1. CoPtCu (space group #44): GGA-PBEsol atomic volume 12.4 Å³/atom
2. Cs$_{2}$SrF$_{4}$ (space group #139), +0.5% biaxial strain in the (001) plane: HSE atomic volume 24.5 Å³/atom
3. FePdCu$_{2}$ (space group #99): PET-OMat-S (machine-learned potential) atomic volume 12.8 Å³/atom
4. Ba$_{2}$Ga$_{2}$TaNbO$_{10}$ (space group #2): PET-OMAD-S (machine-learned potential) atomic volume 14.3 Å³/atom
5. Mo2Cu (space group I4/mmm): r²SCAN atomic volume 14.5 Å³/atom
6. TiCoAl$_{5}$ (space group #123): LDA atomic volume 14.6 Å³/atom
7. Hf$_{2}$CO (space group #129): GGA-PBEsol atomic volume 11.9 Å³/atom
8. Ti3Zn2In (space group P4/mmm): HSE atomic volume 16.6 Å³/atom
9. SnCuGe (space group #216): r²SCAN atomic volume 19.5 Å³/atom
10. Ba$_{2}$CuO$_{4}$ (space group #139): HSE atomic volume 14.8 Å³/atom
11. Cl (space group Fmmm), at 2 GPa: HSE06+D3(BJ) atomic volume 25.4 Å³/atom [observed: Cl (Cmce) at ambient pressure: volume 27.53 Å³/atom (22 K, diffraction)]
12. SrPbTeO6 (space group P312): MACE-MPA-0+D3(BJ) (machine-learned potential) atomic volume 15.6 Å³/atom